DFT results

Within r2SCAN, Nb4VW3Al4 (P2/m, No. 10) is found to have a mean separation ⟨d⟩ between vanadium and its 6 closest neighbors of 2.551 Å and a mean separation ⟨d⟩ between tungsten and its 6 closest neighbors of 2.590 Å.
Within PBEsol, Ba2Mg2SiGe (Pmc21, No. 26) is found to have an atomic volume of 27.0 Å3/atom.
Within LDA, CdZn3S4 (Amm2) is found to have a theoretical direct band gap of 1.395 eV. In experiments on Cd0.25Zn0.75S (alloy, P63mc), the band gap is 3.2 eV (film, optical absorption).
BaMgAg (P4/nmm, No. 129) was studied in PET-MAD-S 1.6 (machine-learned potential), where its atomic volume equals 31.3 Å3/atom.
YNi3Al2 (Cmmm) was studied in HSE06 (remark: doubtful: it includes the strain energy of another functional's geometry), where its formation enthalpy equals -0.60 eV/atom.
Within PBEsol, BaNi2P2 (I4/mmm) (+3.6% biaxial strain in the (001) plane, other dimensions held) (remark: without LO-TO splitting) is found to have an ω_max(Γ) of 318 cm⁻¹.
TiSnS2Se2 (P-3m1, No. 164) (lattice fixed to that of TiPtS2Se2) was studied in HSE06+D3(BJ), where its wavenumber of the lowest-lying optical phonon at the Brillouin zone centre (negative if imaginary) equals 52.04 cm⁻¹.
Ta2RhAl3 (P63/mmc, No. 194) was studied in rev-vdW-DF2, where its formation enthalpy equals -0.54 eV/atom.
RuRh (P-6m2, No. 187) was studied in PBEsol, where its bulk resistivity at room temperature equals 9.3 micro-ohm cm.
Within PBEsol, Cu2GaAlTe4 (I-42m) is found to have a wavenumber of the lowest-lying optical phonon at the Brillouin zone centre (negative if imaginary) of 54.33 cm⁻¹, a mean phonon thermal conductivity κph at a temperature of 300 K of 12.93 W m-1 K-1, a basal-plane (⊥ c) lattice thermal conductivity at room temperature of 13.54 W m-1 K-1, a lattice contribution to the c-axis thermal conductivity at room temperature of 11.72 W m-1 K-1 and a directionally averaged lattice thermal conductivity at room temperature without isotope scattering of 13.30 W m-1 K-1.
Within r2SCAN, In3Al2P2Sb3 (R3m, No. 160) ((0001)-plane biaxial strain: -1.5%) is found to have an atomic volume of 28.3 Å3/atom.
Sr3Ca5N4F4 (Cm) was studied in r2SCAN, where its atomic volume equals 16.9 Å3/atom.
Within WC, TaVSi2 (P2/m, No. 10) is found to have a theoretical electronic band gap of 0.00 eV.
RbC (Immm) was studied in WC, where its atomic volume equals 29.0 Å3/atom.
Within r2SCAN, corundum-type diindium trioxide ((11-20)-plane biaxial strain: +0.75%) is found to have a theoretical direct band gap of 1.764 eV. When unstrained In2O3 (cubic bixbyite, Ia-3) is measured, the optical gap is 3.75 eV.
LiMgPdSn-type CrFeCoGa was studied in r2SCAN (remark: doubtful: the cells may be in different spin or electronic states, so their differences needn't come from the stated change; without LO-TO splitting), where its ω_max(Γ) equals 265 cm⁻¹.
Within r2SCAN, ScPdAs (F-43m, No. 216) is found to have a formation enthalpy of -1.16 eV/atom.
chalcopyrite CuInS2 (I-42d) (-1.5% biaxial strain in the (001) plane) was studied in PET-MAD-S 1.6 (machine-learned potential), where its mean phonon thermal conductivity κph at a temperature of 300 K equals 6.727 W m-1 K-1, its basal-plane (⊥ c) lattice thermal conductivity at room temperature equals 6.338 W m-1 K-1, its lattice contribution to the c-axis thermal conductivity at room temperature equals 7.503 W m-1 K-1 and its directionally averaged lattice thermal conductivity at room temperature without isotope scattering equals 6.746 W m-1 K-1. When unstrained CuInS2 (chalcopyrite, I-42d) is measured, the thermal conductivity is 0.037 W/(cm K).
Within PBEsol, Rh2Ni3 (Immm, No. 71) ((100)-plane biaxial strain: -1%) (remark: doubtful: two programs disagree under PBEsol) is found to have a mean in-plane stress σ∥ (positive = tensile) of -3.274 GPa.
Within AM05, MgCd4Te5 (I-4m2) is found to have a wavenumber of the lowest-lying optical phonon at the Brillouin zone centre (negative if imaginary) of 27.17 cm⁻¹.
Within r2SCAN+rVV10, MnNiPdS6 (P312) (remark: not the ground state) is found to have a largest single-site spin moment (m_max) of 3.006 μB.
Cu3SeS (R3) was studied in PBEsol, where its average DOS within approximately ±0.4 eV of the Fermi level equals 0.687 states/eV per atom, its largest normal-mode wavenumber at the simulation cell's Brillouin-zone center equals 276.9 cm⁻¹ and its mixing energy relative to Cu3S2 and Cu3Se2 in the R32 structure equals 3.647 meV per atom.
ZrGeO4 (zirconium orthogermanate) (I41/a, No. 88) ((001)-plane biaxial strain: +0.75%) was studied in PET-MAD-S 1.6 (machine-learned potential), where its ΔE vs. the undeformed cell equals 1.688 meV per atom and its mean in-plane stress σ∥ (positive = tensile) equals 3.410 GPa.
Within HSE06, SrCa2Ga4 (Immm, No. 71) ((001)-plane biaxial strain: +1.2%) is found to have an atomic volume of 27.1 Å3/atom.
LaSc2In3Te6 (Cm, No. 8) was studied in r2SCAN, where its largest normal-mode wavenumber at the simulation cell's Brillouin-zone center equals 213.6 cm⁻¹ and its mixing energy relative to ScInTe2 and LaInTe2 in the R3m structure equals 11.99 meV per atom.
Within HSE06, Y2TiNbSi2 (P-4m2, No. 115) is found to have a theoretical electronic band gap of 0.00 eV.
Within r2SCAN+D3(BJ)-ATM, BeCdSe2 (Pmn21) (remark: doubtful) is found to have a directionally averaged hole effective mass (harmonic mean) of 0.751 m_e.
Ba2Zn2AsSbF2 (P4mm, No. 99) (under uniaxial strain of -0.5% in the [100] direction) was studied in r2SCAN, where its atomic volume equals 22.8 Å3/atom.
ZnSnSeO6 (P312, No. 149) was studied in SevenNet-l3i5 (machine-learned potential), where its formation enthalpy equals -1.00 eV/atom.
LaAl2Si2 (P-3m1, No. 164) was studied in PET-MAD-S 1.6 (machine-learned potential) (remark: without LO-TO splitting), where its ω_max(Γ) equals 368 cm⁻¹.
Within r2SCAN, GdBr2I (Cmcm, No. 63) (remark: without LO-TO splitting) is found to have an ω_max(Γ) of 168 cm⁻¹.
ZnHfN2 (R-3m, No. 166) was studied in GAM, where its electron band mass equals 0.54 m_e.